With rev-vdW-DF2, we obtain for Al4N2PAs (space group Pmm2) a theoretical band gap of 0.00 eV.

Calculations on tetragonal intermetallic Sc₄Rh₃Cu (space group P4/mmm) with PBEsol yield a density of states within about 0.2 eV of the Fermi level of 0.483 states/eV per atom.

With vdW-DF-C09, we obtain for orthorhombic intermetallic Fe₇Ni (space group Cmmm) (biaxial ε_∥ = +3.6%, (001) plane) a theoretical band gap of 0.00 eV.

With OFR2, we obtain for Pb2RuTaO6 (space group P4/mmm) a density of states within about 0.2 eV of the Fermi level of 0.252 states/eV per atom, a spin polarisation near the Fermi level of -69.85 % and a largest spin moment on one atom of 0.749 μB.

Calculations on monoclinic CoRuHf₃Si₄ (cobalt ruthenium hafnium silicide) (space group Cm) with PET-OMat-S (machine-learned potential) yield a volume of 15.6 Å³/atom.

With r2SCAN+rVV10, we obtain for hexagonal intermetallic Nb₆FeAl₂ (space group P6̄2m) a volume of 16.7 Å³/atom.

With PBEsol, we obtain for BaCaZrTiO6 (space group P4mm) a theoretical smallest direct gap of 2.104 eV.

Calculations on CO2 (space group Pbcn) (at 0.5 GPa) with r2SCAN (remark: doubtful) yield a hole mass (harmonic mean over directions) of 3.230 m_e.

With TM, we obtain for orthorhombic Cr₂OSBr₂ (space group Pmmn) (1.5 GPa) a largest spin moment on one atom of 2.974 μB.

With PET-MAD-S 1.6 (machine-learned potential), we obtain for CaSF6 (space group C2/m) (remark: without LO-TO splitting) a highest zone-center phonon of 549 cm-1.

With PET-MAD-S 1.6 (machine-learned potential), we obtain for monoclinic Mg₂Cd₅STe₆ (space group Cm) a volume of 33.1 Å³/atom.

Calculations on tetragonal AuGaF₅ (gold gallium fluoride) (space group P4/n) with r2SCAN-L (remark: doubtful: differences from other cells or methods may come from unequal k-meshes, smearings or other settings) yield a density of states within about 0.4 eV of the Fermi level of 0.193 states/eV per atom.

Calculations on orthorhombic ordered SnSe₀.₅Te₀.₅ (space group Pmn2₁) (+0.8% strain applied along the [100] axis) with HSE06 yield a theoretical smallest direct gap of 1.138 eV.

Calculations on orthorhombic intermetallic Fe₆In₂SnPb₃ (space group Imm2) with r2SCAN+rVV10 (remark: not the ground state) yield a density of states within about 0.4 eV of the Fermi level of 0.544 states/eV per atom, a spin polarisation near the Fermi level of -27.73 % and a largest spin moment on one atom of 2.698 μB.

With PBEsol, we obtain for tetragonal intermetallic URuGa₅ (space group P4/mmm) (remark: not the ground state) a formation energy of -0.33 eV/atom.

With LDA, we obtain for tetragonal intermetallic CrAl₃ (space group I4/mmm) (ε = +2% along [001], all other strain components zero) (remark: not the ground state) a magnetic moment of 0.45 μB/atom.

With TM, we obtain for orthorhombic SnGeO₃ (space group Cmcm) a formation energy of -1.51 eV/atom.

Calculations on NbNi5 (space group C2/m) with PBEsol (remark: without LO-TO splitting) yield a highest zone-center phonon of 269 cm-1.

With SevenNet-l3i5 (machine-learned potential), we obtain for tetragonal SRO (space group I4/mcm) (1.5 GPa) a volume of 12.4 Å³/atom. Experimentally, SrRuO3 (Pnma) at ambient pressure has a volume of 12.08 Å³/atom (diffraction).

With PET-OMat-S (machine-learned potential), we obtain for trigonal intermetallic Hf₂Ni₄ZnGa (space group P3̄m1) (-0.8% strain applied along the [11̄00] axis) a volume of 14.3 Å³/atom.

Calculations on tetragonal ordered TaMn₂Ge₀.₅Si₀.₅ (space group P4/mmm) with PBEsol+SOC yield a magnetic moment of 0.09 μB/atom.

Calculations on rhombohedral Zr₃O (zirconium oxide) (space group R3̄c) (biaxial ε_∥ = +3%, (112̄0) plane) with HSE06 yield a volume of 18.3 Å³/atom. As measured, unstrained Zr3O (R-3c) has a volume of 17.83 Å³/atom (diffraction).

Calculations on rhombohedral ScGaO₃ (scandium gallium oxide) (space group R3̄c) with SevenNet-l3i5 (machine-learned potential) (remark: without LO-TO splitting) yield a highest zone-center phonon of 672 cm-1.

With PBEsol, we obtain for TaAg5 (space group P4/mmm) a density of 11.95 g/cm³, a mean distance to the nearest neighbour of 2.832 Å, a lattice constant a of 2.832 Å, a lattice constant c of 12.48 Å and a mean distance from the Ag site to its 12 nearest neighbours of 2.865 Å.

With PET-OMAD-S (machine-learned potential), we obtain for tetragonal Ti₂RuSi₂ (titanium ruthenium silicide) (space group P4/mbm) (-0.8% strain applied along the [100] axis) a volume of 14.2 Å³/atom.

Calculations on Cr2Ga2SeS5 (space group Cm) (spins ferromagnetic) with r2SCAN yield a magnetic moment of 0.60 μB/atom.

With r2SCAN, we obtain for tetragonal Sc₅GaAs₆ (scandium gallium arsenide) (space group P4/mmm) a density of states within about 0.4 eV of the Fermi level of 0.207 states/eV per atom.

Calculations on hexagonal CrSnO₂ (chromium tin oxide) (space group P6₃/mmc) (parallel (FM) spin order) with r2SCAN yield a theoretical band gap of 0.00 eV.

With LDA, we obtain for orthorhombic PdPt₅Ge₃ (palladium platinum germanide) (space group Amm2) a volume of 14.8 Å³/atom.

With LDA, we obtain for cubic zirconium dodecaboride (space group Fm3̄m) (biaxially strained by +2% in the (001) plane, cell otherwise fixed) a density of states within about 0.4 eV of the Fermi level of 0.105 states/eV per atom.

With LDA, we obtain for cubic intermetallic AgNiSn (space group F4̄3m) an elastic constant C44 of 27.12 GPa, a Poisson's ratio (Hill average) of 0.390, a longitudinal speed of sound in a polycrystal of 4.296 km/s, a transverse speed of sound in a polycrystal of 1.822 km/s and an elastic Debye temperature of 237.1 K.

Calculations on triclinic C₁₈H₁₂F₄ (space group P1̄) (ε = +2% along [010], all other strain components zero) with r2SCAN+D3(BJ) (remark: doubtful) yield an electron effective mass of 1.19 m_e.